DFT results

B2 RhAl (Pm-3m, no. 221) was studied in r2SCAN, where its cell parameter a equals 2.978 Å, its mass density equals 8.169 g/cc and its mean NN distance equals 2.579 Å. Experimentally, it has a = 2.98 Å (CsCl type) and a density of 8.1 g/cm³ (X-ray).

Within PBEsol, Y3Al4Ge2 (P-62m, no. 189) (remark: without LO-TO splitting) is found to have a maximum zone-center phonon frequency (no LO-TO splitting) of 316 cm^-1.

Within r2SCAN+rVV10, Ge3S4Se2 (P3m1) (remark: without LO-TO splitting) is found to have a maximum zone-center phonon frequency (no LO-TO splitting) of 396 cm^-1.

Sn3S5Se (P31m, no. 157) (+1.5% (0001) biaxial strain, out-of-plane dimension fixed) was studied in HSEsol, where its calculated band gap equals 1.98 eV.

InSn (P4/mmm) (-2% uniaxial strain along [100]) was studied in r2SCAN, where its N(E) within ~0.2 eV of EF equals 0.482 states/eV per atom and its average band velocity magnitude at EF equals 11.89 10⁵ m/s.

Within MACE-MPA-0 (machine-learned potential), PtCoSi2 (P21, no. 4) is found to have a formation enthalpy of -0.47 eV atom⁻¹.

AgAuNi10 (C2/m) was studied in PBEsol, where its bulk elastic modulus equals 209 GPa.

Within PET-OMAD-S (machine-learned potential), Al2W5 (R-3m, no. 166) is found to have an elastic tensor component C44 of 47.90 GPa, an isotropic Poisson ratio (VRH) of 0.365, a longitudinal acoustic velocity (polycrystalline average) of 4.568 km/s, a transverse elastic wave velocity in the polycrystal of 2.103 km/s and an elastic-constant Debye temperature TD of 283.6 K.

ordered Ga0.5Al0.5N (R3m, no. 160) was studied in r2SCAN, where its calculated band gap equals 3.20 eV.

Within r2SCAN, Hf4Nb4ZnIn (Cmmm) is found to have a V/N of 19.6 Å3/atom.

MgCu2SiS4 (Pmn21) (+1% biaxial strain in the (001) plane) was studied in r2SCAN, where its lowest optical-branch frequency at the BZ center (negative for an imaginary mode) equals 61.26 cm^-1, its average electronic part of the relative permittivity equals 5.991 and its directionally averaged long-wavelength refractive index equals 2.448.

Within PBEsol, NaGeP (R3m) is found to have a mh* (harmonic average over directions) of 0.439 m_0, a shear modulus (VRH average) of 27.53 GPa, a polycrystalline Young's modulus (Hill) of 67.97 GPa, an elastic tensor component C11 of 110.5 GPa and an elastic tensor component C12 of 23.28 GPa.

Within HSE06, Ti3Au (P4/mmm) (+2% biaxial strain in the (001) plane) is found to have a V/N of 17.3 Å3/atom. Measurements on unstrained Ti3Au (Pm-3m) find a volume of 17.83 Å³/atom (diffraction).

Within r2SCAN, SrAg2Ga (R-3m, no. 166) (-0.8% [1-100] uniaxial strain) is found to have a cell length c of 16.09 Å, a mass density of 6.367 g/cc, a mean NN distance of 2.813 Å, a shortest Ga–X distance (X in the first shell) of 2.680 Å, a longest Ga–neighbour distance in the first coordination sphere of 2.703 Å and a mean ε_trans of 0.248 %.

HfSnO4 (C2/c, no. 15) was studied in r2SCAN, where its total (electronic + ionic) dielectric constant equals 21.1.

FeMn4 (I4/m, no. 87) (external pressure of 8 GPa) was studied in PBEsol, where its net spin moment equals 0.00 Bohr magnetons per atom.